SrNi2Sb2 in P-3m1 by PET-OMat-S (machine-learned potential) => elastic constant C44 10.29 GPa, Poisson's ratio from the Hill-averaged bulk and shear moduli 0.367, polycrystalline longitudinal sound velocity 3.714 km s⁻¹, polycrystalline transverse sound velocity 1.700 km s⁻¹, Debye temperature derived from elastic moduli 198.3 K
Sr2CuAl in No. 160 by PBEsol => bulk elastic modulus 20 GPa
ordered WS0.75Se1.25 in No. 156, -1.2% isotropic strain within the (0001) plane by r2SCAN => calculated lowest direct band-gap energy E_dir 0.946 eV
TiTaGaC in No. 164, -3% isotropic strain within the (0001) plane by GAM => atomic volume 13.2 Å³/atom
LaZnAl in C2/m by PBEsol => E_form -0.33 eV per atom
In3GaN4 in P-43m by HSE06 => E_form -0.04 eV per atom
NiPd5 in No. 65 by r2SCAN => atomic volume 14.3 Å³/atom
InGaAlP3 in No. 156 by PBEsol => elastic constant C13 42.22 GPa, elastic constant C33 157.0 GPa, elastic constant C44 36.94 GPa, Poisson's ratio from the Hill-averaged bulk and shear moduli 0.272, empirical-model Hv 6.346 GPa, polycrystalline longitudinal sound velocity 5.905 km s⁻¹
strontium lutetium oxide in No. 63 by PET-OMAD-S+D3(BJ) (machine-learned potential) => lattice thermal conductivity at room temperature, averaged over x, y and z 3.164 W m⁻¹ K⁻¹, direction-averaged lattice contribution to the thermal conductivity at room temperature with every element isotopically pure 3.167 W m⁻¹ K⁻¹
Co4HfNbSi4 in No. 65, under uniaxial strain of +2.4% in the [100] direction by HSE06 (remark: without LO-TO splitting) => highest optical phonon frequency at Γ 541 cm^-1
HgGa2S2Se2 in No. 5, pressurized to 1 GPa by PBEsol+D3 => calculated lowest direct band-gap energy E_dir 1.395 eV
LaCoCd5 in No. 123 by PET-OMat-S (machine-learned potential) => elastic constant C44 22.65 GPa, Poisson's ratio from the Hill-averaged bulk and shear moduli 0.332, polycrystalline longitudinal sound velocity 3.221 km s⁻¹, polycrystalline transverse sound velocity 1.616 km s⁻¹, Debye temperature derived from elastic moduli 187.1 K
GeSO in No. 8 by r2SCAN+rVV10 => average distance from S to its 3 nearest neighbors 2.334 angstrom, average distance from O to its 3 nearest neighbors 1.985 angstrom
CdZnSeTe in No. 24, pressurized to 6 GPa by HSE06 => atomic volume 26.2 Å³/atom
In5Cu in No. 164 by r2SCAN+SOC => E_form 0.06 eV per atom
CdHg3Se3Te in R3m by PBEsol => E_form -0.26 eV per atom
titanium ditelluride in No. 60 by HSE12+SOC => atomic volume 27.1 Å³/atom [lab value: TiTe2 (P-3m1): volume 26.76 Å³/atom (diffraction)]
AgCu2SiS4 in No. 121 by rev-vdW-DF2 => density of electronic states g(E) within roughly 0.2 eV on either side of the Fermi level 0.759 states/eV per atom
MgV2I6 in No. 12 by LDA (remark: doubtful: it includes the strain energy of another functional's geometry) => E_form -0.89 eV per atom
SrMgGaAl2 in No. 44 by r2SCAN => electron-phonon resistivity at 300 K 13.8 μΩ·cm
beta1-Cu3Al, under uniaxial strain of +1% in the [001] direction by PET-OMAD-S (machine-learned potential) (remark: without LO-TO splitting) => highest optical phonon frequency at Γ 290 cm^-1
InGa3SbAs3 in Pm by PBEsol => E_form -0.17 eV per atom
ScPdPtZn in F-43m by HSE06 => atomic volume 16.0 Å³/atom
ordered Ba0.5Ca0.5N2 in No. 5, -3% isotropic strain within the (001) plane by HSE06 => density of electronic states g(E) within roughly 0.2 eV on either side of the Fermi level 0.333 states/eV per atom
HgNi in Pm-3m, -2.25% biaxial strain in the (001) plane by rev-vdW-DF2 => density of electronic states g(E) within roughly 0.2 eV on either side of the Fermi level 0.624 states/eV per atom, avg. Fermi velocity v_F 5.239 10⁵ m/s, total energy per atom referenced to zero strain 1.695 meV/atom, average in-plane stress (tensile positive) -0.386 GPa
cubic tetranickel nitride by PBEsol => magnetization M 0.28 μB/atom
L12 Mn3Ge in No. 221, +1% isotropic strain within the (001) plane by PBEsol => calculated band gap 0.00 eV [lab value: unstrained Mn3Ge (phase not stated): band gap 0 eV (a metal, no gap)]
Si4As7N in No. 146 by PBEsol => E_form 0.05 eV per atom
NaMoTl2F6 in No. 225 by HSE06 => a 8.711 angstrom, crystallographic density D_x 6.447 g/cm³, ⟨d_NN⟩ 2.284 angstrom, minimum distance from Na to its nearest neighbors 2.302 angstrom, first-shell Na bond distance (max.) 2.302 angstrom [lab value: a = 8.64 Å (powder, X-ray diffraction), density 6.45 g/cm³ (elpasolite, powder)]
CsScS2 in R-3m by WC => hole eff. mass (directional harmonic avg.) 0.503 m₀
V2Au in No. 12 by WC => calculated band gap 0.00 eV
cesium arsenate in No. 173 by GAM (remark: doubtful: it includes the strain energy of another functional's geometry) => E_form -1.50 eV per atom [lab value: Cs3AsO4 (phase not stated): formation enthalpy -1668.5 kJ/mol, or -2.1616 eV/atom (298.15 K)]